Simulation summary

[SCAN+rVV10] BaGa2Se2Te2 in Cccm: electron band mass = 0.32 m0
[optB88-vdW] Ir2CoPdSi2 in P3m1, -3% biaxial strain in the (0001) plane: total magnetic moment per atom = 0.12 Bohr magnetons per atom
[DFT (r2SCAN)] LaGe in P63/mmc, started as wurtzite: electronic DOS in a window of about ±0.2 eV centered on the Fermi energy = 1.500 states/eV per atom, ΔE relative to Cmcm = 555.8 meV per atom
[DFT (PBEsol)] D019 Fe3Ga, +1% uniaxial strain along [0001]: total magnetic moment per atom = 1.61 Bohr magnetons per atom
[MACE-MPA-0 (machine-learned potential)] NbWAu8 in P4/m: arithmetic mean of the Voigt and Reuss shear moduli = 37.70 GPa, E_Hill = 105.0 GPa, elastic stiffness coefficient c11 = 205.9 GPa, elastic stiffness coefficient c12 = 136.0 GPa, elastic stiffness coefficient c13 = 144.7 GPa, elastic stiffness coefficient c33 = 196.2 GPa
[MACE-MPA-0 (machine-learned potential)] β-CuCNS in R3m, +1.6% uniaxial strain along [11-20]: V/N = 18.0 Å³ per atom; vs measured: unstrained CuCNS (Pbca): volume = 16.53 Å³/atom (diffraction)
[MS-B86bl] Hf2Mn3Ir in R-3m, spins up-up-down: total magnetic moment per atom = 0.34 Bohr magnetons per atom
[PBEsol+DMFT] Ni4CoAl5 in P4/mmm: largest screened d-shell local moment in the paramagnetic phase = 0.214 Bohr magnetons, instantaneous d-shell moment (maximum over sites) = 1.313 Bohr magnetons, mass enhancement m*/m = 1.226